Calculated properties

LaCu6As2 (P4/mmm) by PET-OMAD-S (machine-learned potential) → mean atomic volume 15.2 Å³/atom
Co2CuIn4Ti4 (P2/m) by DFT-PBEsol → mean atomic volume 16.7 Å³/atom
bcc Ar (Im-3m) by DFT (LDA) → mean atomic volume 30.4 Å³/atom
Ca2Ge3Ir4Zn (P-4m2) by TM → mean atomic volume 17.6 Å³/atom
FN2Rb2 (C2/m) by DFT (r2SCAN) → mean atomic volume 21.5 Å³/atom
hexagonal CW, +1.2% uniaxial deformation along [1-100] by hybrid DFT (HSE06) → mean atomic volume 10.4 Å³/atom [measured: unstrained CW (P-6m2): volume 10.32 Å³/atom (diffraction)]
Ag2AsSbSe4 (Imma) by DFT (r2SCAN) → mean atomic volume 22.6 Å³/atom
CSi13 (Imm2), under an applied pressure of 5 GPa by MEAM (force field) → mean atomic volume 17.8 Å³/atom
S (Pm-3m) by DFT (LDA) → mean atomic volume 16.4 Å³/atom [measured: S (Fddd): volume 25.52 Å³/atom (diffraction)]
FeGaAl (I4mm), at 4 GPa by PBE0 → mean atomic volume 12.1 Å³/atom
PtPd5As (P4/mmm), -0.75% biaxial strain in the (001) plane by DFT-PBEsol → mean atomic volume 15.2 Å³/atom
Ir3Y2Zr (P4/mmm), -2% biaxial strain parallel to (001) by DFT-PBEsol → mean atomic volume 18.3 Å³/atom
AgAuSiTe4Zn (I-4) by WC → mean atomic volume 28.9 Å³/atom
Cu9Ni (Cm), -2% uniaxial deformation along [001] by DFT (r2SCAN) → mean atomic volume 11.3 Å³/atom
Co5NbW4 (P4/mmm) by DFT (LDA) → mean atomic volume 12.8 Å³/atom
CuMn2NbO6 (R3) by DFT (r2SCAN) → mean atomic volume 10.8 Å³/atom
Bi2O6Zn (C2) by MACE-MPA-0 (machine-learned potential) → mean atomic volume 14.0 Å³/atom
Al8As3Sb5 (R3m) by DFT (r2SCAN) → mean atomic volume 27.0 Å³/atom
L12 Co3Ti (Pm-3m) by SOGGA11 → mean atomic volume 12.3 Å³/atom [measured: volume 11.38 Å³/atom (diffraction)]
Sc6TeO12 (R-3), at 12 GPa by CHGNet 0.3.0 (machine-learned potential) → mean atomic volume 10.9 Å³/atom
Rb2LaYO4 (P2/m) by DFT-PBEsol → mean atomic volume 18.0 Å³/atom
AuLiO4Sr2 (P4/mmm) by MS-PBEl → mean atomic volume 14.4 Å³/atom
Y6PbGe3Si4 (P1), -3% biaxial strain in the (001) plane by DFT (r2SCAN) → mean atomic volume 21.3 Å³/atom
Ga2GeMn5 (I-4m2) by PET-OMat-S (machine-learned potential) (remark: not the ground state) → mean atomic volume 12.7 Å³/atom